Crystal; Space group; System; Functional; Remark; Result; observed
hcp yttrium; -; -; r2SCAN; -; mean atomic volume 33.5 Å^3/atom; volume = 33.79 Å³/atom (diffraction)
2H-silver indium oxide; -; -; PBEsol; doubtful: the gap is so narrow that the bands may be inverted; electron band mass 0.30 m_e; -
B2NP; P-4m2, no. 115; -1% biaxial strain parallel to (001); r2SCAN; -; "cell parameter a 2.875 Å; unit cell dimension c 8.203 Å; crystal density 3.263 g/cm3; avg. NN distance r_NN 1.742 Å; shortest B–X distance (X in the first shell) 1.666 Å; longest B–X distance (X = first-shell neighbor) 1.881 Å"; -
dolomite (MgCaC2O6); -; -; PBE; -; electron band mass 2.12 m_e; -
IrLaSi3; I4mm, no. 107; -; PET-MAD-S 1.6 (machine-learned potential); -; ΔH_f -0.90 eV atom⁻¹; -
Au2AgSn; P-6m2; -; LDA; -; mean atomic volume 20.6 Å^3/atom; -
Ni4Lu3YSb4; P-43m, no. 215; -; PET-OMAD-S (machine-learned potential); -; "polycrystalline shear wave velocity 2.441 km/s; elastic Debye temperature θ_D 297.9 K"; -
BPSe4; I-4, no. 82; -; PBE0@PBE; -; calculated lowest direct bandgap 3.086 eV; -
Ta3Nb; P4/mmm, no. 123; -; r2SCAN; -; wavenumber of the lowest-lying optical phonon at the Brillouin zone centre (negative if imaginary) 97.80 cm^-1; -
In3P2As; P3m1, no. 156; -; PBEsol; -; "cell parameter a 4.202 Å; unit cell dimension c 10.30 Å; crystal density 5.074 g/cm3; avg. NN distance r_NN 2.558 Å"; -
rutile magnesium fluoride; P42/mnm, no. 136; -; PET-OMAD-S (machine-learned potential); -; wavenumber of the lowest-lying optical phonon at the Brillouin zone centre (negative if imaginary) -31.90 cm^-1; -
TaTiMo2; Fm-3m; -; PET-MAD-S 1.6 (machine-learned potential); -; mean atomic volume 16.4 Å^3/atom; -